Computed values

SrSnF6 (R-3); SG4; electron effective mass 0.77 mₑ
Pd, ε_biax = -0.75% in the (111) plane; optB86b-vdW; density of states N(E) averaged over approximately E_F ± 0.2 eV 2.222 states/eV per atom; mean magnitude of the group velocity on the Fermi surface 2.907 10⁵ m/s; polarization-averaged intraband plasma energy 7.367 eV; unscreened plasma energy in the basal plane 7.488 eV; bare c-axis plasma frequency ω_p,c 7.119 eV; direction-averaged resistivity scaling figure of merit (ρ_0λ) 4.133 10⁻¹⁶ Ω m² [experiment: unstrained Pd (Fm-3m): plasma energy 5.5 eV, plasma energy 5.67 eV (from infrared Drude fit, optical), plasma energy 5.46 eV (Drude fit by eye to infrared optical constants)]
HgCdS2 (Cm); r2SCAN meta-GGA; formation energy -0.5 eV atom⁻¹
CZr (P6/mmm); RPA@r2SCAN; formation energy -0.2 eV atom⁻¹ [experiment: CZr (Fm-3m): formation enthalpy -0.976 eV/atom (298 K)]
ScTiN2 (R-3m); r2SCAN meta-GGA; (ρλ)_ab 9.671 10⁻¹⁶ Ω m²; ρλ along the c-axis 9.867 10⁻¹⁶ Ω m²
NbO4Ti (I-4m2), under uniaxial strain of -2% in the [001] direction; r2SCAN meta-GGA; minimum optical phonon frequency ω_min at the Γ point (imaginary modes negative) 101.6 cm⁻¹
In2PbS2Te2 (R3m); optB88-vdW; density of states N(E) averaged over approximately E_F ± 0.2 eV 0.348 states/eV per atom
Mg3Sn2Te5 (C2/m); PET-OMAD-S (machine-learned potential); formation energy -0.6 eV atom⁻¹
Ba2InO3F (P4/nmm), +1% biaxial strain in the (001) plane; evGW@r2SCAN; calculated band-gap energy 4.2 eV [experiment: unstrained Ba2InO3F (P4/nmm): band gap 4.28 eV (powder, diffuse reflectance)]
AlPd2ScSr (I-4m2); HSE06 hybrid DFT; minimum optical phonon frequency ω_min at the Γ point (imaginary modes negative) 101.7 cm⁻¹
SiN (Pnnm); r2SCAN meta-GGA; calculated minimum direct energy gap 2.700 eV
Al2GaIn3Sb6 (P31m), ε_biax = +1.5% in the (0001) plane; PBE0-1/3; calculated band-gap energy 1.8 eV
HgCd2S2Se (Imm2); PET-OMAD-S (machine-learned potential); bulk elastic modulus 56 GPa
In3Al2AsSb4 (R3m), +1% biaxial strain in the (10-10) plane; DFT (PBEsol) (remark: without LO-TO splitting); top zone-centre optical mode 339 cm⁻¹
Au2CdS4Sn (I-42m); HSE06 hybrid DFT; formation energy -0.3 eV atom⁻¹
Al4AsBSb4 (R3m); r2SCAN meta-GGA; formation energy 0.0 eV atom⁻¹
Ba4SSe3 (R-3m); DFT-LDA; atomic volume 33 Å³/atom
Nb3Ru (Immm); optB88-vdW; formation energy -0.2 eV atom⁻¹
Ag2Au (I4/mmm), ε_biax = +3% in the (001) plane; r2SCAN meta-GGA; atomic volume 18 Å³/atom
ClMgS2Sb (C2/m); PET-OMAD-S (machine-learned potential); atomic volume 22 Å³/atom
2H beta-GaSe, +2% equibiaxial strain in (10-10), other strain components zero; HSE06+D3; calculated band-gap energy 1.8 eV [experiment: unstrained GaSe (P63/mmc): band gap 2.0 eV]
Al3Ga3P2Sb4 (P3m1), keeping the Ga3Al3P2As4 lattice; r2SCAN meta-GGA; mean nearest-neighbour distance 2.383 Å; ⟨d⟩ from the Sb site to its 4 NNs 2.484 Å
IrVZr (Imma); DFT (PBEsol); bulk elastic modulus 221 GPa
BaCl4Pb (P4/mmm); DFT (PBEsol); formation energy -1.9 eV atom⁻¹
Al4As4CdS (R3m), ε_biax = +1.5% in the (0001) plane; HSE06 hybrid DFT; calculated band-gap energy 2.3 eV
Cd4HgSTe4 (R3m); DFT (PBEsol); atomic volume 32 Å³/atom
2H-AsIn, under uniaxial strain of -1.6% in the [0001] direction; PET-MAD-S 1.6+D3(BJ) (machine-learned potential); atomic volume 28 Å³/atom [experiment: unstrained AsIn (F-43m): volume 27.79 Å³/atom (diffraction)]
Cu2InGaSe2Te2 (C2), -3% biaxial strain in the (001) plane; PET-OMAD-S (machine-learned potential); strain energy 13.81 meV atom⁻¹; average in-plane stress (tensile positive) -2.963 GPa
F2FrK (R-3m); TASK; calculated minimum direct energy gap 8.334 eV
CN (Pnnm), ε_biax = +0.5% in the (010) plane; DD-r2SCANH; calculated minimum direct energy gap 6.354 eV
AuIrSn4 (P4/mmm); DFT (PBEsol); atomic volume 23 Å³/atom
CoGaSn (F-43m); PBEsol+DMFT; largest long-lived d-shell local moment in the paramagnetic state 0.151 Bohr magnetons; largest instantaneous d-shell magnetic moment 1.339 Bohr magnetons; mass enhancement m*/m 1.295